DFT results

r²SCAN+U predicts that Fe₅Lu₃O₁₂ garnet has a G-modulus of 77 GPa and a Young modulus of 201 GPa.
DFT-HSE06 predicts that ThHf2O6 in Pnma has a formation energy per atom of -3.7 eV atom⁻¹.
r²SCAN+rVV10 gives K2ZrSnTe4 in Pbcm a crystal density of 4.87 g/cc and a cohesive energy per atom of 3.66 eV atom⁻¹.
r²SCAN+rVV10 predicts that Ba₂Pt₃ in Cmce has a magnetic moment per atom of 0.0 μ_B/atom.
r²SCAN+rVV10 predicts that SeTe₄Zn₅ in P3m1 has a magnetic moment per atom of 0.0 μ_B/atom.
DFT-HSE06 gives Be₂FeO₁₀Si₂Y₂ in P2₁/c a calculated energy gap of 4.1 eV.
r²SCAN+rVV10 predicts that Ta35AgTe5Se5 in P4 has an average surface energy of the equilibrium crystal shape of 0.66 J/m², a fractional area of the dominant set of symmetry-equivalent faces on the Wulff polyhedron of 76 %, a flatness of the Wulff construction of 5.94, an elongation ratio of the Wulff shape of 1, a Wadell sphericity of the Wulff polyhedron of 0.56 and a 5 nm particle formation energy of -0.047 eV atom⁻¹.
DFT-r2SCAN predicts that SiTaV in P6̄2m has a formation energy per atom of -0.6 eV atom⁻¹.
r²SCAN+rVV10 predicts that CrO₁₂P₂Sn₂(112) in P1̄ has an ionisation potential from a semi-local functional of 8.43 eV and an E_vac − E_CBM (semilocal DFT) of 6.00 eV.
DFT-r2SCAN predicts that YCu3S3 in R-3 has a bulk modulus K of 84 GPa.
DFT-r2SCAN predicts that Cu₂In₃Mn₂ in Pnma has a mean atomic volume of 18 Å³ per atom.
rev-vdW-DF2 gives 4Hc-tantalum diselenide a calculated energy gap of 0.0 eV. In experiments on TaSe2 (P63/mmc), the band gap is 0 eV (a metal, no gap).
QSGW with the vertex gives wurtzite silicon carbide a quasiparticle band gap from QSGW including vertex corrections of 3.70 eV and a minimum vertical gap Eg,dir at the vertex-corrected QSGW level of 5.51 eV. As measured, it has a band gap of 3.3 eV (2H). As measured, SiC (3C, F-43m) has a smallest direct gap of 6.0 eV (298 K).
DFT-r2SCAN gives Cr₇O₁₂Rb₃(001) in C2/m (remark: on (001), next to Cr and O) a DFT-r2SCAN reaction barrier for H₂ dissociation starting from the free molecule and clean surface of 0.19 eV, a H₂ dissociation barrier relative to the adsorbed molecule at the r2SCAN level of 0.33 eV and a transition-state (TS) energy for H₂ splitting at the r2SCAN level of 0.19 eV.
r²SCAN+U predicts that MnTi2O6 in P42/mnm has a maximum local magnetic moment of 2.59 μB, a saturation magnetic polarisation Js of 0.00 T and an E(lowest non-FM order) − E(FM) of -3 meV per magnetic atom.
DFT-r2SCAN gives the (101) surface of AgCd2AlS4 in I-42m (remark: may be polar) a surface formation energy of 0.7 J/m².
DFT-r2SCAN gives GaTa₉Te₄Tl(001) in P4/mmm a surface formation energy of 0.2 J/m².
DFT-HSE06 predicts that Ba4Zr3TiO12 in I4mm has a formation energy per atom of -3.4 eV atom⁻¹.
the study of a defect in HSE06 (with r²SCAN+rVV10's lattice and size correction) gives a F_S center in InMgS₄Sc in P4₁22 a HSE06 depth of the F donor level below the CBM of 0.44 eV, a defect acceptor charge transition level (CTL) relative to EV from the HSE06 hybrid functional of 2.80 eV and a deepest defect energy level above the VBM or below the CBM, whichever is closer (DFT-HSE06) of 0.44 eV.
the study of adsorption in the RPA (on RPBE's orbitals and structures) gives Au₄NiPd₄Ta(010) in Cmmm (sites: 2) a RPA energy of atop CO relative to its most stable non-atop site of -0.27 eV.
HSEsol gives CuP₁₅ in P2₁ a magnetic moment per atom of 0.0 μ_B/atom.
HSE06+D3 gives Ga₂SeTe in R3m a calculated smallest direct band-gap energy Eg,dir of 1.07 eV, a calculated Eg (with SOC) of 0.92 eV, a crystal density of 5.49 g/cc and an E_hull (compound itself excluded from the hull) of 33 meV atom⁻¹. As measured, GaTe0.5Se0.5 (alloy, monoclinic, C2/m) has a band gap of 1.8 eV (nanostructure, photoluminescence).
DFT-r2SCAN gives Al₂Ga₈Mg₃P₁₆Sn₃ in Pmn2₁ a mean atomic volume of 22 Å³ per atom.
r²SCAN+rVV10 gives thorium oxycarbonate(100) in Pmma an ionization potential (IP) of 6.2 eV.